First-principles data

According to rVV10, a sheet of PtS₂ (platinum sulfide) [No. 164] (layer count 1) has a conduction band minimum below the vacuum level of 4.71 eV.
At the PBE+D4 level, Li₂CO₃ [No. 12] shows a formation energy per atom of -1.84 eV per atom. When Li2CO3 (C2/c) is measured, the formation enthalpy is -1215.9 kJ/mol (298 K).
According to PBEsol, CdO [F-43m] has an average volume per atom of 16.3 A^3/atom. In experiments on CdO (Fm-3m), the volume is 12.95 Å³/atom (diffraction).
At the PBE level, the (110) surface of LaNiSi [I41md] (4.4 Å film) shows an E_surf of 1.12 J/m².
At the MACE-MPA-0+D3(BJ) (machine-learned potential) level, the (100) face of ZrTiO₄ (zirconium titanium oxide) [No. 31] (film thickness 7.8 Å) shows an E_surf of 0.61 J/m².
According to MACE-MPA-0 (machine-learned potential), BiZn₂SbN₄ [No. 119] (remark: doubtful: it relaxed to a cell whose proportions differ from the given one's by over 8%) has a formation energy per atom of 0.53 eV per atom.
At the rev-vdW-DF2 level, Te replacing Se (site 1 of 2) in MoW₃S₄Se₄ [No. 25] (on 1 of 8 sublattice sites) shows a unit-cell edge length a of 3.246 angstrom, a b of 12.84 angstrom, a lattice parameter c of 5.623 angstrom, an average distance from the dopant site to its 3 nearest neighbors of 2.710 angstrom and a ΔV/V (per-atom volumes) of 1.670 %.
At the HSE03 level, a (001) film of CsI (cesium iodide) (thickness ≈ 8 Å, Tl substituted for the outermost Cs) shows a computed minimum direct energy gap of 3.682 eV.